{"compound": "GeSbF5", "space_group": "C2/c", "method": "sX-LDA", "calculated minimum direct band gap [eV]": 3.291}
{"compound": "Al6GaBN8", "space_group": "P-4m2", "system": "+2% biaxial strain in the (001) plane", "method": "TM", "calculated minimum direct band gap [eV]": 2.934}
{"compound": "Al2BP2As", "space_group": "P3m1", "system": "-1.5% biaxial strain in the (10-10) plane, other dimensions held", "method": "GW (G₀W₀@r2SCAN)", "calculated minimum direct band gap [eV]": 2.276}
{"compound": "ordered Ga0.8Al0.2Sb", "space_group": "Imm2", "system": "+2.25% shear strain between [001] and [010]", "method": "HSE06", "calculated minimum direct band gap [eV]": 0.897, "total energy per atom referenced to zero strain [meV atom⁻¹]": 1.984, "shear stress τ [GPa]": 0.974, "lab value": "Ga0.8Al0.2Sb (alloy, F-43m): band gap 0.94 eV (300 K, cast ingot, p-type 8.6e17 to 2.8e18 cm-3, optical)"}
{"compound": "SrOF", "space_group": "C2/m", "system": "on the lattice of CaOF", "method": "r2SCAN", "calculated minimum direct band gap [eV]": 4.710}
{"compound": "ordered Mg0.5Zn0.5O", "space_group": "P4/mmm", "method": "B3LYP", "calculated minimum direct band gap [eV]": 5.072, "lab value": "Mg0.5Zn0.5O (alloy, P63mc): band gap 4.5 eV (film)"}
{"compound": "HfScYMgO6", "space_group": "R3", "system": "-2.4% biaxial strain in the (0001) plane", "method": "HSE06", "calculated minimum direct band gap [eV]": 6.463}
{"compound": "ordered Ga0.25Al0.75N", "space_group": "P-4m2", "system": "+2% biaxial strain in the (100) plane, other dimensions held", "method": "GW (G₀W₀@r2SCAN)", "calculated minimum direct band gap [eV]": 4.720, "lab value": "Ga0.25Al0.75N (alloy, P63mc): band gap 5.2 eV (film, doped, 295 K, photoluminescence)"}
{"compound": "SrGe2Br6", "space_group": "C2/m", "method": "SCAN", "calculated minimum direct band gap [eV]": 2.883}
{"compound": "CdSrOTe", "space_group": "P6_3mc", "system": "on the lattice of SrZnOTe", "method": "HISS", "calculated minimum direct band gap [eV]": 2.699}
{"compound": "α-V2Zn2O7", "system": "-1.5% uniaxial strain along [001], other dimensions held", "method": "HSE06", "calculated minimum direct band gap [eV]": 4.340, "total energy per atom referenced to zero strain [meV atom⁻¹]": 1.577, "uniaxial stress σ (positive in tension) [GPa]": -2.442}
{"compound": "monoclinic NO2", "space_group": "P21/c", "method": "PBEsol+D3", "calculated minimum direct band gap [eV]": 2.424}